formula	symmetry	case	functional	calculated minimum direct band gap [eV]	lab value
rubidium tetrachloroaurate	C2/c, #15	-	r²SCAN0	4.27	-
cesium tin(IV) iodide	Fm-3m, #225	-	B3LYP	1.49	-
beta-GaS	P63/mmc	on the r2SCAN+rVV10 structure	hybrid DFT (HSE06)	2.76	smallest direct gap = 2.92 eV (modulated reflectance at room temperature)
defect chalcopyrite mercury thiogallate	-	-	vdW-DF2	1.14	smallest direct gap = 2.84 eV (thiogallate, 300 K, optical)
TlHgCl3	Pnma	on the r2SCAN+rVV10 structure	mBJ	3.26	band gap = 2.74 eV (single crystal, 292 K, optical absorption edge)
sodium molybdate	Fd-3m, #227	-	hybrid DFT (HSE06)	6.15	optical gap = 4.57 eV (absorption edge from [F(R)hv]^2 plot, UV-Vis diffuse reflectance)
lanthanum rhodate	Pnma, #62	-	PBE+D3	0.57	band gap = 1.35 eV
CsInCl3	I4/m, #87	-	HSE06+D3	2.82	optical gap = 3.0 eV (charge-ordered distorted double perovskite, 300 K, optical absorbance)
Ba5Nb4O15	P-3m1	on the r2SCAN structure	G₀W₀@PBE	4.43	smallest direct gap = 3.9 eV (powder, diffuse reflectance)
Ag2WO4	Pnn2	-	PBE+D3	1.30	optical gap = 3.22 eV (at an unstated temperature, on a commercial sample)
dicalcium germanide	Pnma, #62	on the r2SCAN structure	G₀W₀@r²SCAN	1.05	-
alpha-NaFeO2-type KBiSe2	-	-	SCAN	1.65	KBiSe2 (alloy, Fm-3m): band gap = 0.84 eV (diffuse reflectance)
β-lithium gallate	-	-	B3LYP	5.32	band gap = 5.6 eV (powder, optical band gap)
Sn2Ta2O7	Fd-3m, #227	on the r2SCAN structure	TASK	2.12	-
chalcopyrite LiInTe2	I-42d	-	DFT (PBEsol)	1.44	band gap = 1.46 eV (chalcopyrite)
orthorhombic zinc germanium nitride	Pna21, #33	on the r2SCAN structure	an optimally tuned hybrid with spin-orbit coupling	3.54	band gap = 3.2 eV